Relaxed structures from a DFT study of interstitial Pt in MgO (Fm-3m)

They can include metastable forms and reference structures, such as a clean host or a free molecule. Learned potentials proposed many of the starting structures, and made any amorphous part.

A periodic cell (Mg39O39Pt), relaxed in r2SCAN:
79
Lattice="-6.306 4.204 6.306 -6.306 -6.306 4.204 6.306 4.204 6.306" pbc="T T T"
O -2.113 -2.127 2.093
Mg -2.067 -0.022 2.102
O 0.037 -0.005 2.08
Mg -4.696 -0.479 4.146
Mg -4.22 -4.251 4.202
O -4.242 -2.27 4.21
Mg -2.076 -2.209 4.21
O -1.761 -0.33 4.197
Mg 0.119 -0.03 4.204
Pt -3.152 1.051 4.177
O 0.174 2.13 4.201
Mg 2.152 2.104 4.207
Mg -1.611 2.578 4.323
Mg -6.271 -4.23 6.277
O -4.196 -4.218 6.306
O -6.309 -2.106 6.302
Mg -4.193 -2.142 6.334
O -2.114 -2.13 6.316
Mg -6.356 0.018 6.333
Mg -2.086 -0.022 6.289
O 0.032 0.011 6.318
O -6.348 2.098 6.318
Mg -4.241 2.111 6.285
O 2.119 2.074 6.3
Mg 2.104 4.184 6.315
O 4.19 4.191 6.32
O -4.316 -0.102 6.388
Mg 0.071 2.093 6.367
O -1.971 2.223 6.379
O 1.967 4.077 8.336
O -4.167 -2.095 8.43
Mg -2.114 -2.079 8.406
Mg -6.16 -1.956 8.391
O -8.377 -1.942 8.4
Mg -8.402 0.039 8.404
O -6.301 0.037 8.423
Mg -4.189 0.025 8.406
O -2.119 0.018 8.391
Mg -0.026 -0.006 8.395
Mg 2.106 2.041 8.372
Mg -6.301 2.11 8.418
O -4.197 2.105 8.381
Mg -2.112 2.113 8.395
Mg -4.201 4.196 8.391
O -2.124 4.224 8.41
Mg -0.069 4.203 8.353
O -0.008 2.081 8.451
O -10.505 -2.087 10.51
O -6.306 -2.091 10.462
O -8.408 -0.01 10.515
Mg -6.288 -0.002 10.514
O -4.197 -0.026 10.515
Mg -2.125 -0.034 10.501
O -0.012 -0.046 10.487
Mg -0.153 1.948 10.518
O -6.234 2.035 10.511
Mg -4.199 2.072 10.503
O -2.147 2.087 10.48
O -4.183 4.189 10.499
Mg -2.159 4.192 10.502
O -0.181 4.168 10.51
O -2.13 6.313 10.514
Mg -0.126 6.329 10.5
O 1.755 6.628 10.499
Mg -8.419 -2.041 10.552
O -2.001 0.09 12.513
Mg -8.423 0.002 12.614
O -6.347 -0.018 12.591
Mg -4.232 0.019 12.609
Mg -6.311 2.099 12.608
O -4.2 2.124 12.593
Mg -2.121 2.125 12.583
Mg -4.196 4.194 12.604
O -2.119 4.208 12.607
Mg -2.113 6.305 12.621
Mg -0.011 8.392 12.592
O -6.386 2.161 14.705
Mg -4.237 2.202 14.699
O -4.213 4.208 14.703

A periodic cell (Mg39O39Pt, charge +1, atomic moments summing to 0.9 μB), relaxed in r2SCAN with forces of up to 0.37 eV/Å left:
79
Lattice="-6.306 4.204 6.306 -6.306 -6.306 4.204 6.306 4.204 6.306" pbc="T T T"
O -2.11 -2.139 2.092
Mg -2.045 -0.085 2.087
O 0.037 -0.014 2.085
Mg -4.703 -0.484 4.053
Mg -4.223 -4.245 4.206
O -4.234 -2.261 4.204
Mg -2.061 -2.224 4.209
O -1.756 -0.333 4.201
Mg 0.135 -0.039 4.205
Pt -3.148 1.054 4.181
O 0.171 2.126 4.204
Mg 2.151 2.108 4.202
Mg -1.601 2.585 4.383
O -4.23 -0.013 6.223
Mg -6.261 -4.244 6.305
O -4.192 -4.214 6.304
O -6.31 -2.107 6.302
Mg -4.178 -2.143 6.303
O -2.109 -2.126 6.311
Mg -6.361 0.03 6.302
Mg -2.026 -0.042 6.314
O 0.039 0.012 6.32
O -6.351 2.107 6.314
O 2.117 2.089 6.301
Mg -4.266 2.174 6.307
Mg 2.105 4.19 6.307
O 4.186 4.194 6.329
Mg 0.081 2.088 6.374
O -1.999 2.197 6.356
Mg -0.085 4.207 8.341
O -4.168 -2.061 8.393
Mg -2.118 -2.08 8.405
O -8.385 -1.951 8.404
Mg -6.154 -1.953 8.38
Mg -8.398 0.033 8.4
O -6.265 0.033 8.384
Mg -4.172 0.038 8.396
O -2.117 0.02 8.39
Mg -0.023 -0.004 8.41
Mg 2.111 2.026 8.362
Mg -6.295 2.098 8.416
O -4.193 2.104 8.377
Mg -2.114 2.107 8.402
O 1.99 4.101 8.357
Mg -4.196 4.204 8.401
O -2.125 4.21 8.409
O -0.008 2.093 8.454
O -10.509 -2.075 10.513
O -6.307 -2.103 10.457
Mg -0.017 -2.107 10.494
O -8.402 -0.015 10.509
Mg -6.293 -0.005 10.5
O -4.198 -0.028 10.52
Mg -2.142 -0.046 10.513
O -0.049 -0.041 10.528
Mg -0.156 1.947 10.528
O -6.23 2.033 10.507
Mg -4.196 2.074 10.505
O -2.145 2.053 10.519
O -4.174 4.185 10.501
Mg -2.157 4.19 10.506
O -0.176 4.172 10.505
O -2.139 6.317 10.511
Mg -0.142 6.337 10.501
O 1.749 6.632 10.501
Mg -8.426 -2.03 10.558
Mg -8.423 0 12.614
O -6.352 -0.02 12.59
Mg -4.293 0.038 12.59
Mg -6.311 2.099 12.609
O -4.206 2.119 12.6
Mg -2.134 2.132 12.611
Mg -4.196 4.196 12.604
O -2.121 4.205 12.608
Mg -2.118 6.297 12.611
O -2.085 0.003 12.681
O -6.389 2.163 14.71
Mg -4.252 2.217 14.702
O -4.219 4.212 14.709

A periodic cell (Mg39O39Pt, charge +3, atomic moments summing to 0.9 μB), relaxed in r2SCAN with forces of up to 0.55 eV/Å left:
79
Lattice="-6.306 4.204 6.306 -6.306 -6.306 4.204 6.306 4.204 6.306" pbc="T T T"
Mg -2.057 -0.132 1.998
O -2.098 -2.132 2.082
O 0.009 -0.011 2.088
Mg -4.216 -4.246 4.195
O -4.224 -2.262 4.187
Mg -2.066 -2.227 4.195
O -1.802 -0.276 4.183
Mg 0.149 -0.033 4.196
Pt -3.152 1.059 4.172
O 0.178 2.12 4.19
Mg 2.159 2.106 4.191
Mg -1.562 2.627 4.476
O -4.041 0.169 5.845
Mg -6.216 -4.257 6.328
O -4.179 -4.226 6.291
Mg -4.158 -2.187 6.253
O -6.303 -2.1 6.289
O -2.104 -2.09 6.278
Mg -6.404 0.049 6.253
O 0.036 0.016 6.3
O -6.318 2.107 6.285
O 2.125 2.098 6.287
O -2.008 2.186 6.35
Mg 2.095 4.179 6.282
Mg -1.977 -0.024 6.366
Mg 0.107 2.09 6.382
Mg -4.246 2.221 6.369
O -8.553 -4.364 6.703
O -4.158 -2.014 8.33
Mg -6.139 -1.937 8.345
O -6.223 0.047 8.326
Mg 2.122 2.004 8.335
O 2.002 4.116 8.343
Mg -0.108 4.208 8.312
Mg -2.108 -2.089 8.376
O -8.391 -1.941 8.393
Mg -8.402 0.04 8.387
O -2.123 0.026 8.369
Mg -0.005 -0.006 8.405
Mg -6.286 2.102 8.404
O -4.183 2.088 8.38
Mg -2.099 2.121 8.403
Mg -4.193 4.206 8.405
O -2.13 4.205 8.399
Mg -4.168 0.048 8.487
O 0.003 2.097 8.459
Mg 1.57 3.691 10.242
O -6.315 -2.104 10.428
Mg -2.14 -0.052 10.411
O -10.515 -2.078 10.496
O -2.127 -2.095 10.505
Mg -0.019 -2.107 10.479
O -8.391 -0.009 10.495
Mg -6.309 0.001 10.482
O -4.189 -0.031 10.519
Mg -0.165 1.937 10.537
O -6.25 2.05 10.494
Mg -4.2 2.089 10.51
O -4.17 4.176 10.493
Mg -2.162 4.195 10.493
O -0.18 4.183 10.493
O -2.137 6.331 10.495
Mg -0.145 6.336 10.486
O 1.809 6.582 10.482
Mg -8.434 -2.005 10.561
O -0.085 -0.049 10.56
O -2.15 2.011 10.557
Mg -4.34 0.027 12.515
Mg -8.417 0.001 12.605
O -6.348 -0.02 12.584
Mg -6.309 2.102 12.596
O -4.206 2.089 12.605
Mg -2.15 2.173 12.635
Mg -4.196 4.199 12.589
O -2.129 4.22 12.597
Mg -2.119 6.299 12.581
O -6.365 2.151 14.698
Mg -4.243 2.224 14.691
O -4.226 4.209 14.698
